{"compound": "wurtzite copper(I) chloride", "system": "(0001) in-plane biaxial strain of -1%", "method": "GGA-PBE", "volume [Å3/atom]": 20.0, "experimental value": "unstrained CuCl (P63mc): volume = 21.25 Å³/atom (diffraction)"}
{"compound": "Ba3CrO6Sr", "space_group": "C2/c", "method": "PBE+U", "volume [Å3/atom]": 16.9}
{"compound": "L21 Co2FeSi", "method": "LAK", "volume [Å3/atom]": 11.4}
{"compound": "Cu4LiY", "space_group": "F-43m", "system": "-1.5% uniaxial strain parallel to [110]", "method": "MACE-MPA-0 (machine-learned potential)", "volume [Å3/atom]": 15.5}
{"compound": "NbO6Sr2Zr", "space_group": "I4/m", "method": "GGA-PBEsol", "volume [Å3/atom]": 13.3}
{"compound": "GeSSe", "space_group": "P3m1", "method": "PBE+D3(BJ)", "volume [Å3/atom]": 20.8}
{"compound": "Cu2Si2Th", "space_group": "P4/nmm", "method": "PET-MAD-S 1.6 (machine-learned potential)", "volume [Å3/atom]": 16.5}
{"compound": "As2Mg2O9V", "space_group": "I4cm", "method": "PBE+U", "volume [Å3/atom]": 14.8}